First-principles data

Crystal	Symmetry	expt.	Theory	Remark	Result
CrVO3(OH)	Pm	-	DFT (r2SCAN)	-	largest atomic moment 2.37 μB; magnetisation 0.76 T; lead of parallel spins over the best other order 16 meV per magnetic atom
Mn2Ni2SnAs	I-42d	-	DFT (r2SCAN)	-	largest atomic moment 3.72 μB; magnetisation 0.92 T; size of the spin polarisation at Fermi level 32 %; lead of parallel spins over the best other order 159 meV per magnetic atom
Eu2MoO6	I-42m	-	DFT (r2SCAN)	the magnetic order is undecided	largest atomic moment 5.96 μB; magnetisation 1.04 T; lead of parallel spins over the best other order 0.0 meV per magnetic atom
NpPt2Ge2	Fmmm	-	DFT (r2SCAN)	-	largest atomic moment 3.72 μB; magnetisation 0.00 T; size of the spin polarisation at Fermi level 0.0 %; lead of parallel spins over the best other order -64 meV per magnetic atom
MnGaF5	C2/c	-	r2SCAN+U	-	largest atomic moment 4.20 μB; magnetisation 0.00 T; lead of parallel spins over the best other order -3 meV per magnetic atom
SrMn3O4	I-42m	-	DFT (r2SCAN)	-	largest atomic moment 3.93 μB; magnetisation 0.00 T; lead of parallel spins over the best other order -167 meV per magnetic atom
NiTiO(PO4)	C2/c	-	r2SCAN+U	-	largest atomic moment 1.72 μB; magnetisation 0.39 T; lead of parallel spins over the best other order 1 meV per magnetic atom
Gd5Cr3O12	P-1	-	r2SCAN+U	-	largest atomic moment 6.85 μB; magnetisation 0.19 T
EuB2O3F2	P31m	-	DFT (r2SCAN)	the magnetic order is undecided	largest atomic moment 6.80 μB; magnetisation 1.03 T; lead of parallel spins over the best other order 0.0 meV per magnetic atom
Y2PtSi2	P63/mmc	-	DFT (r2SCAN)	-	largest atomic moment 0.09 μB; magnetisation 0.05 T; size of the spin polarisation at Fermi level 17 %; lead of parallel spins over the best other order 8 meV per magnetic atom
NiCr2S4	Fd-3m	NiCr2S4 (monoclinic, C2/m): ordered moment = 2 μB (for Cr, neutron diffraction)	DFT (r2SCAN)	-	largest atomic moment 2.68 μB; magnetisation 0.40 T; size of the spin polarisation at Fermi level 95 %
Fe3Co5	P-4m2	-	r2SCAN+rVV10	-	largest atomic moment 2.89 μB; magnetisation 2.34 T; size of the spin polarisation at Fermi level 64 %; lead of parallel spins over the best other order 171 meV per magnetic atom
Fe2NBr	Pna21	-	r2SCAN+rVV10	-	largest atomic moment 2.91 μB; magnetisation 0.00 T; lead of parallel spins over the best other order -330 meV per magnetic atom
MnAuF5	P-1	-	r2SCAN+U	-	largest atomic moment 3.85 μB; magnetisation 0.00 T; size of the spin polarisation at Fermi level 0.0 %; lead of parallel spins over the best other order -10.3 meV per magnetic atom
alpha-molybdenum(V) chloride	-	-	r2SCAN+U+rVV10	-	largest atomic moment 0.77 μB; magnetisation 0.08 T; lead of parallel spins over the best other order 2 meV per magnetic atom
MoOCl	P21/m	-	r2SCAN+rVV10	-	largest atomic moment 0.57 μB; magnetisation 0.24 T
potassium tetrafluoroargentate(II)	Cmce	-	DFT (r2SCAN)	the magnetic order is undecided	largest atomic moment 0.57 μB; magnetisation 0.09 T; lead of parallel spins over the best other order 0.0 meV per magnetic atom
caesium hexachloromolybdate(IV)	I4/mmm	-	r2SCAN+U+rVV10	-	largest atomic moment 1.44 μB; magnetisation 0.00 T; lead of parallel spins over the best other order -2 meV per magnetic atom
MgMnO3 ilmenite	-	ordered moment = 2.527 μB (for Mn, 3 K, powder neutron diffraction)	DFT (r2SCAN)	-	largest atomic moment 2.50 μB; magnetisation 0.00 T; lead of parallel spins over the best other order -2 meV per magnetic atom
half-Heusler MnNiSb	-	ordered moment = 3.85 μB (half-Heusler, for Mn, spin moment only, XMCD sum rules), saturation magnetisation = 0.84 T (cubic, 298 K)	DFT (r2SCAN)	-	largest atomic moment 3.88 μB; magnetisation 0.93 T; size of the spin polarisation at Fermi level 56 %; lead of parallel spins over the best other order 162.5 meV per magnetic atom
RaMn2N2	I4/mmm	-	DFT (r2SCAN)	-	largest atomic moment 3.36 μB; magnetisation 0.00 T; lead of parallel spins over the best other order -794 meV per magnetic atom
MnAl2BO6	P21	-	r2SCAN+U	-	largest atomic moment 3.22 μB; magnetisation 0.00 T; lead of parallel spins over the best other order -18 meV per magnetic atom
Li2FeCrO4	R-3m	-	r2SCAN+U	-	largest atomic moment 3.99 μB; magnetisation 0.00 T; lead of parallel spins over the best other order -3.2 meV per magnetic atom
CsFe(CO3)2	R-3	-	DFT (r2SCAN)	-	largest atomic moment 3.96 μB; magnetisation 0.00 T; lead of parallel spins over the best other order -31 meV per magnetic atom